With r2SCAN, we obtain for NiPt₇ [Fm3̄m] ((001) in-plane biaxial strain of +1%) an atomic volume of 15.0 Å³ per atom.
Calculations on ZnCuSb [Cmcm] with HSE06 yield a computed band gap of 0.00 eV.
With PBEsol, we obtain for NaTaSe2 [P-6m2] a computed direct band gap of 1.216 eV.
Calculations on ZnGaInO₄ [R3m] ((101̄0) in-plane biaxial strain of +0.5%) with PBEsol on HSE06 bands + spin-orbit coupling yield a spherically averaged electron mobility μn (300 K) of 330.5 cm²/Vs, an average electron mobility in the strained plane at 300 K of 322.0 cm²/Vs and a μn (300 K, normal to strain plane) of 347.6 cm²/Vs. Experimentally, ZnGaInO4 (amorphous) has an electron mobility of 20.8 cm²/(V s) (7.7e+19 carriers per cm³, 298 K, Hall mobility, n-type, nominal target composition, film Zn content differs, van der Pauw).
With PET-OMAD-S (machine-learned potential), we obtain for ordered NaBr₀.₇₅I₀.₂₅ [Pm3̄m] a G_VRH of 11.19 GPa, a VRH Young's modulus of 28.23 GPa, a stiffness matrix element C11 of 42.07 GPa, a stiffness matrix element C12 of 8.45 GPa, a stiffness matrix element C44 of 8.48 GPa and a ν (Hill average) of 0.261.
Calculations on MnLuNO [P4/mmm] with PBEsol (remark: not the ground state) yield a formation energy from the elements of -1.63 eV/atom.
Calculations on In2AlP2As [P3m1] with N12 yield a harmonic mean of the directional hole effective masses of 0.210 m₀, a G_VRH of 37.62 GPa, a VRH Young's modulus of 96.03 GPa, a stiffness matrix element C11 of 129.3 GPa and a stiffness matrix element C12 of 46.88 GPa.
Calculations on CrHf₂N₃ [Immm] with OFR2 yield a magnetic moment of 0.41 μB per atom.
Calculations on Ba3Sr [Pm-3m] with BEEF-vdW yield a DOS within ~0.2 eV of EF of 1.752 states/eV per atom and an average Fermi velocity of 1.973 10⁵ m/s.
Calculations on ceria (CeO2) [Fm-3m] (-4.5% biaxial strain in the (110) plane) with r2SCAN yield an atomic volume of 12.8 Å³ per atom. In experiments on unstrained CeO2 (Fm-3m), the volume is 13.19 Å³/atom (295 K, diffraction).
Calculations on Cd4Hg2STe5 [P3m1] with PBE0-1/3 yield a computed direct band gap of 1.476 eV.
Calculations on In₃BN₂P₂ [P4̄m2] with r2SCAN yield a formation energy from the elements of -0.03 eV/atom.
Calculations on PbSr₃Te₄ [Pmmm] with PET-MAD-S 1.6 (machine-learned potential) (remark: without LO-TO splitting) yield a top zone-centre optical mode of 138 cm^-1.
With mTASK, we obtain for delafossite CoPdO₂ (+0.75% axial strain in the [11̄00] direction) a DOS within ~0.2 eV of EF of 0.112 states/eV per atom.
Calculations on KLuO2 [P63/mmc] with PET-OMAD-S (machine-learned potential) yield a K0 of 61 GPa.
With r2SCAN+rVV10+SOC, we obtain for ZnNS3 [C2/m] a DOS within ~0.2 eV of EF of 0.160 states/eV per atom.